DFT results

Task: estimate the SevenNet-l3i5 (machine-learned potential) result for RuCo7 (space group Amm2).
Answer: polycrystalline shear modulus in the Voigt-Reuss-Hill approximation 73.60 GPa and E_Hill 187.2 GPa

Task: estimate the PBE+U result for InVNbO6 (space group P42nm).
Answer: magnetization M 0.1 μ_B/atom

Task: estimate the DFT-PBEsol result for a two-dimensional crystal of InBiSb₄Se₆Te₃ (remark: doubtful).
Answer: IP 5.4 eV

Q: What does DFT-PBE give for monoclinic cobalt palladium silicide (CoPdSi₂) (space group #4) (under biaxial strain of -0.5% in the (001) plane)?
A: The volume is 13 A^3/atom.

As measured, TiRu (B2, Pm-3m) at ambient pressure has a band gap of 0 eV (a metal, no gap).
Task: estimate the DFT-PBE result for B2 TiRu (space group #221) (external pressure of 6 GPa).
Answer: computed E_g 0.0 eV

Q: What does DFT-PBE give for TiV2NbO8 (space group Cmmm)?
A: The lattice parameter a is 6.579 Å, the unit cell dimension b is 6.616 Å, the lattice parameter c is 5.934 Å, the density is 4.766 g cm⁻³ and the mean nearest-neighbour distance is 1.961 Å.

Experimentally, unstrained MoB (tetragonal, I41/amd) has a = 3.11, c = 16.95 Å. Experimentally, unstrained MoB (α, tetragonal, I41/amd) has a density of 8.77 g/cm³ (theoretical density).
Task: estimate the DFT-r2SCAN result for α-MoB (under biaxial strain of +3% in the (100) plane).
Answer: lattice parameter c 17.49 Å, density 8.243 g cm⁻³, mean nearest-neighbour distance 2.110 Å, minimum first-shell distance around B 1.852 Å, longest center-to-vertex distance in the B coordination polyhedron 1.916 Å and ε_zz (z normal to the (100) plane) -1.800 %

Q: What does DFT-r2SCAN give for rhombohedral ordered Ga₁.₅In₀.₅O₃ (space group #146)?
A: The electron effective mass m* is 0.23 m_e.

When unstrained TaMoN (Z phase, filled θ-CuTi type, P4/nmm) is measured, a = 3.081, c = 7.8 Å.
Q: What does DFT-PBE give for tetragonal tantalum molybdenum nitride (TaMoN) (space group #129) (+1.6% uniaxial strain parallel to [100])?
A: The lattice parameter c is 7.808 Å, the density is 12.78 g cm⁻³, the mean nearest-neighbour distance is 2.192 Å, the minimum first-shell distance around N is 2.177 Å, the longest center-to-vertex distance in the N coordination polyhedron is 2.262 Å and the average transverse strain is -0.440 %.

Task: estimate the MACE-MPA-0 (machine-learned potential) result for trigonal In₄Al₂N₅P (space group #156).
Answer: volume 16 A^3/atom

Q: What does PBE+U give for triclinic Ca₂CoTe₃O₉ (space group #2)?
A: The magnetization M is 0.0 μ_B/atom.

Task: estimate the PET-OMAD-S (machine-learned potential) result for rhombohedral titanium vanadium tantalum carbide (Ti₂VTa₂C₅) (space group #166).
Answer: polycrystalline shear modulus in the Voigt-Reuss-Hill approximation 172.1 GPa, E_Hill 426.8 GPa, elastic stiffness coefficient c11 496.4 GPa, elastic stiffness coefficient c12 149.0 GPa, elastic stiffness coefficient c13 177.5 GPa and elastic stiffness coefficient c33 459.1 GPa

Q: What does r2SCAN+rVV10 give for HfZrGe2O8 (space group I-4m2)?
A: The computed smallest direct gap is 4.837 eV.

Q: What does DFT-r2SCAN give for SiGe (space group Cm) (+0.8% biaxial strain in the (010) plane)?
A: The computed smallest direct gap is 1.304 eV.

Task: estimate the DFT-PBE result for Ba2FeTaO6 (space group P4/mmm) (-1.5% biaxial strain in the (001) plane) (remark: not the ground state).
Answer: volume 14 A^3/atom

Task: estimate the rev-vdW-DF2 result for hexagonal ordered W₀.₅Mo₀.₅S₂ (space group #187) (external pressure of 4.5 GPa).
Answer: volume 17 A^3/atom

Task: estimate the DFT-PBEsol result for trigonal yttrium indium nitride (YIn₂N₃) (space group #164).
Answer: electron effective mass m* 0.12 m_e

Q: What does DFT-PBE give for monoclinic cobalt palladium nickel germanide (Co₂Pd₃Ni₃Ge₈) (space group #6) (under biaxial strain of +1.6% in the (100) plane)?
A: The DOS near E_F (about ±0.4 eV) is 0.392 states/eV per atom, the total energy per atom referenced to zero strain is 3.638 meV atom⁻¹ and the ⟨σ_∥⟩ (tension positive) is 2.212 GPa.

Task: estimate the DFT-r2SCAN result for trigonal ordered AlAs₀.₅Sb₀.₅ (space group #156).
Answer: elastic stiffness coefficient c13 29.31 GPa, elastic stiffness coefficient c33 138.3 GPa, elastic stiffness coefficient c44 29.72 GPa, polycrystalline Poisson's ratio ν (Hill average) 0.257, H_V (empirical estimate) 5.533 GPa and longitudinal sound speed in the polycrystalline material 5.302 km s⁻¹

Task: estimate the PET-OMat-S (machine-learned potential) result for monoclinic MnCoTe₂S₂ (space group #6) (under biaxial strain of +2.4% in the (001) plane).
Answer: total energy per atom referenced to zero strain 13.28 meV atom⁻¹ and ⟨σ_∥⟩ (tension positive) 4.488 GPa

As measured, ZrSiO4 (I41/amd) has a volume of 10.90 Å³/atom (diffraction).
Q: What does DFT-PBEsol give for orthorhombic ZrSiO₄ (space group #18)?
A: The volume is 10 A^3/atom.

Task: estimate the DFT-PBEsol result for a two-dimensional crystal of gallium telluride (GaTe) (uniaxial ε = -0.75% along the shortest lattice translation).
Answer: mean nearest-neighbour distance 2.548 Å, out-of-plane distance between the outermost atoms 5.000 Å, minimum first-shell distance around Ga 2.436 Å, longest center-to-vertex distance in the Ga coordination polyhedron 2.664 Å and in-plane transverse strain 0.171 %

Q: What does CHGNet 0.3.0 (machine-learned potential) give for cubic LaAlO₃ (space group #221) ((001) in-plane biaxial strain of +2.4%, no out-of-plane cell relaxation)?
A: The total energy per atom referenced to zero strain is 16.46 meV atom⁻¹ and the ⟨σ_∥⟩ (tension positive) is 9.200 GPa.

Task: estimate the DFT-PBEsol result for orthorhombic Ba-La-Au compound BaLaAu₁₀ (space group #47).
Answer: volume 21 A^3/atom